Task: estimate the PBE+U result for InPd2Eu2 (C2/c, monoclinic).
Answer: volume 25.6 Å³/atom

Task: estimate the DFT (PBEsol) result for VTi4CN4 (Immm, orthorhombic) ((001) in-plane biaxial strain of -1.6%).
Answer: volume 9.0 Å³/atom

Task: estimate the DFT (PBE) result for CrNbN2 (Pmm2, orthorhombic).
Answer: volume 9.6 Å³/atom

Task: estimate the DFT (PBEsol) result for InKOSe (Pmm2, orthorhombic) (uniaxially strained by +2.4% along [100]).
Answer: volume 25.9 Å³/atom

Q: What does SevenNet-0 (machine-learned potential) give for dicobalt boride (I4/mcm, tetragonal)?
A: The volume is 8.7 Å³/atom.
As measured, Co2B (I4/mcm) has a volume of 8.85 Å³/atom (diffraction).

Q: What does MACE-MPA-0 (machine-learned potential) give for sodium lanthanum titanate (P4/mmm, tetragonal)?
A: The volume is 12.0 Å³/atom.

Task: estimate the DFT (PBEsol) result for TiMo2NbO8 (Immm).
Answer: volume 11.0 Å³/atom

Q: What does DFT (PBEsol) give for Zr2HfPb3S9 (Cmmm, orthorhombic)?
A: The volume is 24.5 Å³/atom.

Task: estimate the PET-MAD-S 1.6 (machine-learned potential) result for Sc4GaN5 (C2/m).
Answer: volume 10.9 Å³/atom

Q: What does r2SCAN meta-GGA give for strontium aluminum tantalate (P4/mmm, tetragonal) ((001) in-plane biaxial strain of +1.5%)?
A: The volume is 12.3 Å³/atom.

Q: What does MACE-MPA-0 (machine-learned potential) give for titanium orthosilicate (P2, monoclinic) ((001) in-plane biaxial strain of +3.6%)?
A: The volume is 17.1 Å³/atom.

Task: estimate the DFT (PBEsol) result for K5AgSe3 (P-62m).
Answer: volume 35.7 Å³/atom

Q: What does SevenNet-0 (machine-learned potential) give for Ge3ZrTi2O9 (P4/mmm)?
A: The volume is 12.7 Å³/atom.

Task: estimate the MACE-MPA-0 (machine-learned potential) result for WSO6 (P4/mmm, tetragonal).
Answer: volume 11.8 Å³/atom

Q: What does SevenNet-0+D3(BJ) (machine-learned potential) give for ordered Sn0.125Si0.875C (R3m, rhombohedral)?
A: The volume is 11.0 Å³/atom.

Task: estimate the SevenNet-0 (machine-learned potential) result for ordered CuS0.5Se0.5 (P-6m2, hexagonal).
Answer: volume 18.8 Å³/atom